Computed values

Task: estimate the r2SCAN result for tetragonal W2B (ditungsten boride) in I4/mcm (at p = 3 GPa).
Answer: volume per atom 12.2 Å^3/atom
When W2B (I4/mcm) at ambient pressure is measured, the volume is 12.26 Å³/atom (diffraction).

Q: What does HSE06 give for pre-perovskite lead titanate in I4/m?
A: The calculated smallest direct gap is 3.479 eV.

Q: What does MACE-MPA-0 (machine-learned potential) give for tetragonal Ca7As3O2 in I4/mmm?
A: The heat of formation is -1.76 eV atom⁻¹.

Q: What does HSE06+D3(BJ) give for triclinic C4H6Cl10Si4 in P-1 (at p = 2 GPa)?
A: The calculated smallest direct gap is 6.521 eV and the hole effective mass (harmonic mean over directions) is 1.696 m0.

Q: What does HSE06 give for tetragonal AuCd2AlTe4 in I-42m (same cell size and shape as AgCd2AlTe4)?
A: The calculated band gap is 1.19 eV.

Task: estimate the r2SCAN result for orthorhombic Ni2AgCu5 in Pmm2 (uniaxial [100] strain of -3%, laterally clamped).
Answer: electronic density of states near the Fermi level (within about 0.2 eV) 0.468 states/eV per atom, E(ε) − E(0) 9.614 meV/atom and σ (uniaxial, tension positive) -9.130 GPa

Q: What does r2SCAN give for Na5NpO6 in C2/m (+2.25% biaxial strain in the (100) plane, other dimensions held)?
A: The E(ε) − E(0) is 5.527 meV/atom and the average in-plane stress (tensile positive) is 2.903 GPa.

Task: estimate the OFR2 result for Ni3Cd in I4/mmm.
Answer: net spin moment 0.31 μ_B/atom